Simulation summary

Calculations on rhombohedral Tl3AsSe3 [No. 160] with PBE0 yield a volume per atom of 31 Å³ per atom. Experimentally, it has a volume of 28.50 Å³/atom (diffraction).
With r2SCAN+D4, we obtain for rock-salt MnO (remark: in its own antiferromagnetic order) a magnetic moment of 0.0 μB per atom.
Calculations on cubic K2CdC4N4 [No. 227] with vdW-DF-cx yield an enthalpy of formation of -0.1 eV per atom.
With r2SCANh, we obtain for monoclinic TaCl4 [No. 12] a lattice constant a of 12.251 Å, a unit-cell edge length b of 6.775 Å, a lattice constant c of 8.409 Å and a crystallographic angle β of 131.31 degrees. In the lab, it shows a = 11.898, b = 6.775, c = 8.145 Å (diffraction cell quoted from ICSD 402406, on the paper's own axes).
With BLYP, we obtain for CuMnO2 [C2/m] an isotropic modulus of rigidity of 39.0 GPa, an E_iso of 101 GPa, an aggregate Poisson's ratio of 0.299, a second-order elastic constant C11 of 66.7 GPa, a second-order elastic constant C12 of 41.1 GPa and a second-order elastic constant C13 of 45.2 GPa.
With r2SCAN-L, we obtain for c-BAs an enthalpy of formation of -0.1 eV per atom.
With BEEF-vdW, we obtain for α-Bi2Mg3 a volume per atom of 29 Å³ per atom.
With PBEsol, we obtain for kyawthuite (BiSbO4) (remark: of the electrons alone, at long wavelengths) an index of refraction (n) of 2.37 and a double refraction of 0.122.
With r2SCAN+D3, we obtain for monoclinic Cu4KAsS4 [No. 4] an enthalpy of formation of -0.5 eV per atom.
Calculations on cotunnite-type ThS2 with revPBE yield a lattice constant a of 7.311 Å, a unit-cell edge length b of 4.337 Å and a lattice constant c of 8.691 Å. In experiments on it, a = 7.267, b = 4.273, c = 8.615 Å (diffraction, on the paper's own axes).
Calculations on layered LiCoO2 [R-3m] with HSEsol (remark: without LO-TO splitting) yield a highest phonon wavenumber at q = 0 (without LO–TO splitting) of 644 cm^-1. Experimentally, LiCoO2 (R-3m) has a highest zone-centre phonon of 595 cm⁻¹ (rhombohedral layered, Raman spectroscopy).
Calculations on tetragonal SrC2 [No. 139] with PBE yield a volume per atom of 19 Å³ per atom. In the lab, SrC2 (I4/mmm) shows a volume of 19.09 Å³/atom (diffraction).
Calculations on LuMnO3 [P63cm] with HSE06 yield a local spin moment on Mn of 3.24 μ_B. As measured, it has an ordered moment of 3.3 μB (for Mn, 10 K, neutron powder diffraction).
Calculations on YNiAl2 [Cmcm] with revPBE+D3 yield a volume per atom of 17 Å³ per atom.
With optB88-vdW, we obtain for monoclinic OsGe2 [No. 12] an enthalpy of formation of 0.0 eV per atom.
Calculations on L12 Rh3Sc with r2SCANh yield a lattice constant a of 3.883 Å. In experiments on it, a = 3.898 Å (diffraction).
Calculations on Rb3Sb2Br9 [P-3m1] with r2SCANh yield an enthalpy of formation of -1.3 eV per atom.
Calculations on tetragonal MnNa2Ge2Se6 [No. 140] with BLYP yield a volume per atom of 30 Å³ per atom. In experiments on it, the volume is 26.19 Å³/atom (153 K, diffraction).
Calculations on orthorhombic PtLa [No. 63] with HSE06+D3 yield a lattice constant a of 3.887 Å, a unit-cell edge length b of 10.874 Å and a lattice constant c of 4.506 Å. Experimentally, it has a = 3.974, b = 11.037, c = 4.558 Å (on the paper's own axes).
Calculations on monoclinic WCaSr2O6 with r2SCANh yield an enthalpy of formation of -3.0 eV per atom.
Calculations on rock-salt YbSe [No. 225] with HSE06+D3 yield a second-order elastic constant C33 of 150 GPa, a second-order elastic constant C44 of 29.4 GPa and a second-order elastic constant C66 of 29.4 GPa.
With r2SCAN+rVV10, we obtain for monoclinic Na2Zn3Se4O12 [No. 15] a lattice constant a of 11.915 Å, a unit-cell edge length b of 6.690 Å, a lattice constant c of 14.428 Å and a crystallographic angle β of 90.45 degrees.
Calculations on rock-salt EuSe [No. 225] with rev-vdW-DF2 yield a bulk modulus B0 of 48 GPa. Measurements on it find a bulk modulus of 52 GPa (cubic).
Calculations on chalcopyrite GaAgSe2 [No. 122] with HSE06+D3 yield a calculated E_gap of 1.5 eV. In experiments on GaAgSe2 (I-42d), the band gap is 1.83 eV.
Calculations on Cu4O3 [I41/amd] with RPBE (remark: in its own antiferromagnetic order) yield a magnetic moment of 0.0 μB per atom.
Calculations on monoclinic V6O13 [No. 12] with BLYP yield a local spin moment on V of 0.77 μ_B and a local spin moment on O of 0.11 μ_B.
Calculations on CsMnBr3 [P63/mmc] with BEEF-vdW yield a second-order elastic constant C33 of 35.1 GPa, a second-order elastic constant C44 of 2.7 GPa and a second-order elastic constant C66 of 6.8 GPa. Experiment gives it a C33 of 39.3 GPa (single crystal, 298 K, ultrasonic phase comparison) and a C44 of 2.9 GPa (single crystal, 298 K, ultrasonic phase comparison).
Calculations on C15 Zn2Hf [No. 227] with AM05 yield a longitudinal elastic wave velocity of 4.46 km/s, a transverse sound velocity vt of 2.50 km/s and a Debye characteristic temperature of 330 K. In the lab, it shows a Debye temperature of 289 K (cubic Laves, MgCu2 type, calorimetric, low-temperature heat capacity).
With HSEsol, we obtain for Cr3Ir [Pm-3n] (remark: in its own antiferromagnetic order) a magnetic moment of 0.0 μB per atom.
Calculations on matlockite-type SrClF [No. 129] with LAK yield a bulk modulus B0 of 60 GPa. Experimentally, SrClF (P4/nmm) has a bulk modulus of 61 GPa.
Calculations on NaB3O5 [P21/c] with revPBE+D3 yield a calculated lowest direct bandgap of 5.61 eV.
With optB88-vdW, we obtain for Re2O7 [P212121] a volume per atom of 15 Å³ per atom. As measured, Re2O7 (P212121) has a volume of 14.38 Å³/atom (diffraction).